DFT results

crystal  symmetry  system  functional  calculated smallest direct gap [eV]  measured
NaRbS  P42/mmc  -  evGW0@r²SCAN  3.764  -
LiLaS2  No. 160  -  rSCAN  2.830  -
ordered Mg0.25Zn0.75Se0.5Te0.5  No. 156  -  HSE06 hybrid DFT  1.679  -
ordered BaSe0.5Te0.5  No. 123  -  GLLB-SC  3.474  -
SnZnS2  No. 186  -  PBE0  2.833  -
Sr2In2O5  No. 121  on the lattice of Ba2In2O5  GW (G0W0 from r²SCAN)  2.924  -
GaAl5P6  No. 25  -  DFT (PBEsol)  1.433  -
ordered SrS0.5Se0.5  No. 166  -  PBEsol+D3(BJ)  2.573  -
Sr2Sc2O5  No. 12  -  M06-SX  5.402  -
AgBSe2  No. 9  at 4 GPa  N12-SX  1.910  -
Ge7S5SeTe  No. 160  -  B3LYP+SOC  0.920  -
Cd2PbO4  No. 12  -  MVS  0.859  -
ordered In0.5Al0.5N  No. 31  +1.6% uniaxial strain along [010], other dimensions held  HSE06 hybrid DFT  2.095  In0.5Al0.5N (alloy, wurtzite, P63mc): optical gap = 2.56 eV (film, sputtered on sapphire, degenerate n-type 10^20-10^21 cm-3, Burstein-Moss shifted)
alpha-PbO2-type germanium(IV) oxide  No. 60  +3.6% shear strain between [001] and [010]  DD-r²SCANH  5.279  unstrained GeO2 (rutile, P42/mnm): optical gap = 5.35 eV (direct-allowed transition)
α-anhydrous cadmium sulfate  -  -  M06-SX  6.171  -
ordered In0.5Ga0.25Al0.25As  No. 8  -  MVS  1.610  -
zinc fluorozirconate  No. 148  -  HISS  9.886  -
3R-WS2  R3m  +3% shear strain between [1-100] and [11-20]  r²SCAN+rVV10  1.962  unstrained WS2 (3R, R3m): smallest direct gap = 2.06 eV (77 K, A exciton transition energy, exciton binding not added)
lutetium orthoarsenate  No. 125  -  HSE06 hybrid DFT  5.469  -
ordered Cs1.5Rb0.5AuAs  No. 6  -  r2SCAN meta-GGA  1.183  -
HfTeH2  No. 107  -  HSE06 hybrid DFT  2.668  -
strontium monotelluride  No. 194  -  revPBE0  3.660  SrTe (Fm-3m): smallest direct gap = 3.6 eV (optical spectroscopy)
Cs2MoO2S2  No. 15  -2.4% biaxial strain in the (001) plane  r2SCAN meta-GGA  2.679  -
AlPSnS  P3m1  -  r²SCAN+rVV10  1.288  -
Cs2AgRhCl6  No. 225  -  WC  0.419  -
LaSbS2F2  Pmn21  -  DD-r²SCANH  3.037  -
hexagonal delafossite YCuO2  -  -  AM05  2.754  -
Ga2Se2Te  No. 109  -  HSE06 hybrid DFT  2.669  -
Sn2OFBr  No. 67  +3.6% shear strain between [010] and [001]  r2SCAN meta-GGA  2.249  -
B2 caesium bromide  -  -  SCAN+rVV10  5.249  band gap = 7.3 eV
yttrium indate  No. 62  at 6 GPa  HISS+SOC  5.608  -
CaOCl  No. 12  -  DD-r²SCANH  7.749  -